Within HSE06, VNaCs2ClF5 (I4mm, no. 107) is found to have a cell volume per atom of 19.6 Å³ per atom.
V2TaHfO6 (R3, no. 146) (at p = 10 GPa) was studied in r2SCAN, where its cell volume per atom equals 10.8 Å³ per atom.
AlGa3P2As2 (Fmm2, no. 42) (+0.5% isotropic strain within the (100) plane) was studied in HSE06, where its cell volume per atom equals 21.7 Å³ per atom.
In2AgNi2 (P3m1, no. 156) was studied in r²SCAN-L, where its cell volume per atom equals 17.3 Å³ per atom.
Cu3V (Fm-3m, no. 225) was studied in rev-vdW-DF2, where its cell volume per atom equals 12.1 Å³ per atom.
Within EAM (force field), CoMoW (P3m1, no. 156) is found to have a cell volume per atom of 15.4 Å³ per atom.
IrK4S4 (C2/m, no. 12) was studied in r2SCAN (remark: not the ground state), where its cell volume per atom equals 28.8 Å³ per atom.
Pt5Rh2 (C2/m, no. 12) (uniaxial [100] strain of +2%) was studied in r2SCAN, where its cell volume per atom equals 15.0 Å³ per atom.
Within PBEsol, Sc4PtAuAg6 (I4mm) is found to have a cell volume per atom of 17.8 Å³ per atom.
Al2Ga5P4Sb3 (R3m, no. 160) was studied in PET-OMAD-S (machine-learned potential), where its cell volume per atom equals 23.7 Å³ per atom.
Within SevenNet-l3i5 (machine-learned potential), D03 GaFe3 (Fm-3m, no. 225) is found to have a cell volume per atom of 11.9 Å³ per atom. Measurements on GaFe3 (Pm-3m) find a volume of 12.67 Å³/atom (diffraction).
C22H24Te4 (P-1, no. 2) was studied in r²SCAN+D3(BJ), where its cell volume per atom equals 11.3 Å³ per atom.